DFT results

[SCAN+rVV10] Al6As4GaP3 (C2/m, #12): average volume per atom = 17.2 Å³/atom
[vdW-DF-C09] yttrium monoaluminate (P2_1/m, #11): effective mass of electrons = 0.46 mₑ
[PBEsol+D3] F2N2Zn (C2/m, #12) (remark: doubtful: the cell isn't fully relaxed): calculated smallest direct gap = 5.180 eV
[r2SCAN meta-GGA] CaCu3B (P4mm): average DOS within approximately ±0.2 eV of the Fermi level = 0.255 states/eV per atom
[r2SCAN meta-GGA] h-tungstia (P6/mmm, #191): average volume per atom = 14.9 Å³/atom [lab value: volume = 14.99 Å³/atom (diffraction)]
[TASK] ordered GeSe0.5Te0.5 (R3m, #160), +3% biaxial strain in (0001), no Poisson relaxation: calculated VBM–CBM gap = 1.06 eV
[HSE06+D3(BJ)] BiS2SbTe (P2/m, #10): incompressibility = 42 GPa
[HSE06 hybrid DFT] CoPtSe4 (P2/m, #10), uniaxial [010] strain of -1.5%: average DOS within approximately ±0.2 eV of the Fermi level = 0.241 states/eV per atom
[r2SCAN meta-GGA] Y2InGe (Amm2): e-ph coupling constant = 0.359, electron mean free path λ (300 K) = 5.433 nm
[GGA-PBEsol] ordered W0.5Mo0.5Pt (Pmmm, #47): average DOS within approximately ±0.2 eV of the Fermi level = 0.778 states/eV per atom, average band velocity magnitude at EF = 3.754 10⁵ m/s, G_VRH = 161.8 GPa, aggregate Young's modulus Y (VRH) = 414.7 GPa, Poisson's ratio νH in the Hill approximation = 0.281, polycrystalline longitudinal elastic wave velocity vl = 5.354 km/s
[r2SCAN meta-GGA] C2NaPdRb (P3m1, #156) (remark: doubtful): direction-averaged hole mass mh (harmonic mean) = 0.764 mₑ
[r2SCAN meta-GGA] Li2S4SiZn (I-42m, #121): effective mass of electrons = 0.29 mₑ
[HISS] BrCl2Rb (R-3m, #166): calculated smallest direct gap = 4.741 eV, direction-averaged hole mass mh (harmonic mean) = 2.153 mₑ, G_VRH = 4.63 GPa, aggregate Young's modulus Y (VRH) = 12.21 GPa, single-crystal elastic constant C11 = 16.18 GPa, single-crystal elastic constant C12 = 9.68 GPa
[HSE12s] Ni6SnAs (P4/mmm): average DOS within approximately ±0.2 eV of the Fermi level = 0.392 states/eV per atom
[PET-OMat-S (machine-learned potential)] CaNi4P2Si (P4/mmm, #123): average volume per atom = 13.6 Å³/atom
[vdW-DF-cx] CaF6Pd (Fm-3m, #225), +3% biaxial strain in (111), no Poisson relaxation: elastic strain energy = 10.96 meV per atom, mean in-plane normal stress in the tension-positive convention = 3.049 GPa
[GGA-PBEsol] ordered Hf0.5Zr0.5WGe (I4mm, #107), lattice parameters set to HfZrV2Ge2 values: average DOS within approximately ±0.2 eV of the Fermi level = 0.409 states/eV per atom
[r2SCAN meta-GGA] LiTa2NbO8 (C2): ρ_calc = 7.118 g/cm3, ⟨dNN⟩ = 1.912 Å, lattice parameter along the a axis = 9.438 Å, lattice parameter b = 11.57 Å, cell length c = 5.038 Å, conventional-cell β = 90.84 degrees
[r2SCAN meta-GGA] ordered In0.5Al0.5P (P-4m2, #115): lattice parameter along the a axis = 4.013 Å, cell length c = 5.690 Å, ρ_calc = 3.692 g/cm3, ⟨dNN⟩ = 2.425 Å, min. Al–1NN distance = 2.388 Å, longest Al–neighbour distance in the first coordination sphere = 2.388 Å
[r2SCAN meta-GGA] GaCoF6 (R-3): average volume per atom = 11.6 Å³/atom
[vdW-DF2] In3PdPt2Zn3Zr3 (Imm2, #44), at p = 20 GPa: average DOS within approximately ±0.4 eV of the Fermi level = 0.374 states/eV per atom
[HSE06 hybrid DFT] Na4H2ClBr (P2/m), at 6 GPa: average volume per atom = 16.4 Å³/atom
[DFT-LDA] ordered Hf0.5Zr0.5SeTe (P-3m1, #164): average volume per atom = 25.4 Å³/atom
[DFT-LDA] ordered AlAs0.25P0.75 (P3m1, #156): formation energy from the elements = -0.56 eV atom⁻¹